SrBeF₄ (strontium fluoroberyllate) [Cmcm]
functional: r2SCAN
mean atomic volume: 14 Å³/atom

KSc3Zr2S6 [P-3m1]
functional: r2SCAN
mean atomic volume: 19 Å³/atom

Ac₂O₂S [P-3m1]
functional: r2SCAN+rVV10
mean atomic volume: 22 Å³/atom

PbZn16Sn7O32 [C2/m]
functional: r2SCANh
mean atomic volume: 12 Å³/atom

CaPtSiO5 [P-1]
functional: r2SCAN
mean atomic volume: 12 Å³/atom

AlCo₂Ta₂Sb [I-42d]
functional: r2SCAN
mean atomic volume: 16 Å³/atom

PdIn3 [Cmcm]
functional: revTPSS
mean atomic volume: 21 Å³/atom

Sr5Ce2O8 [Cmcm]
functional: r2SCAN
mean atomic volume: 17 Å³/atom

GaHf₃Ge₄Te [I-4m2]
functional: r2SCAN+rVV10
mean atomic volume: 19 Å³/atom

Hf₄SbN₄Te [P2/m]
functional: r2SCAN
mean atomic volume: 16 Å³/atom

Cu₃AsS₄ [P-43m]
functional: HSE06+D3
mean atomic volume: 18 Å³/atom
experiment: Cu3AsS4 (Pmn21): volume 18.46 Å³/atom (diffraction)

K2GeSe3 [P21/c]
functional: r2SCAN+rVV10
mean atomic volume: 31 Å³/atom

NbGd₁₆Si₇O₄₀ [P1]
functional: r2SCAN
mean atomic volume: 13 Å³/atom

IrKS₂ [P-3m1]
functional: r2SCAN
mean atomic volume: 20 Å³/atom

CdAl2S4 [I-42m]
functional: r2SCAN+rVV10
mean atomic volume: 22 Å³/atom
experiment: CdAl2S4 (I-4): volume 22.82 Å³/atom (diffraction)

SnGa₃HgTa₁₄C₁₀ [P3m1]
functional: r2SCAN
mean atomic volume: 13 Å³/atom

Hf₃N₄ (hafnium(IV) nitride) [Pnma]
functional: PBEsol
mean atomic volume: 12 Å³/atom
experiment: Hf3N4 (I-43d): volume 10.75 Å³/atom (diffraction)

AlInCu₂SeS₃ [P1]
functional: r2SCAN+rVV10
mean atomic volume: 20 Å³/atom

Nb₈Ca₃CsO₁₆ [P2/c]
functional: r2SCAN
mean atomic volume: 13 Å³/atom

perovskite ErLaO₃
functional: r2SCAN
mean atomic volume: 15 Å³/atom
experiment: volume 15.00 Å³/atom (diffraction)

Al₄₇SrSi₁₆ [I4/mmm]
functional: r2SCAN
mean atomic volume: 16 Å³/atom

Nd₂O₃ (neodymium oxide) [R-3c]
functional: r2SCAN
mean atomic volume: 17 Å³/atom
experiment: Nd2O3 (P321): volume 15.35 Å³/atom (diffraction)

Ti₂HfScN₄ [C2/m]
functional: r2SCAN
mean atomic volume: 10 Å³/atom

Ir₂Sr [P6₃/mmc]
functional: r2SCAN
mean atomic volume: 19 Å³/atom

PbTe₂O₇ [P2₁2₁2₁]
functional: r2SCAN+U
mean atomic volume: 15 Å³/atom

VHfMnO₈ [P-1]
functional: r2SCAN+rVV10
mean atomic volume: 16 Å³/atom

chalcopyrite zinc silicon arsenide
functional: HSE06
mean atomic volume: 22 Å³/atom

Gd₃NTe₃ [Pnma]
functional: r2SCAN
mean atomic volume: 28 Å³/atom

BaLa8 [I4/mmm]
functional: r2SCAN+rVV10
mean atomic volume: 38 Å³/atom

TaTi₂O₂N [Pm]
functional: r2SCAN
mean atomic volume: 11 Å³/atom

TiRe [Pm-3m]
functional: PBEsol
mean atomic volume: 15 Å³/atom
experiment: volume 14.95 Å³/atom (diffraction)

Zr₂GeO₆ [I4₁/a]
functional: r2SCAN
mean atomic volume: 11 Å³/atom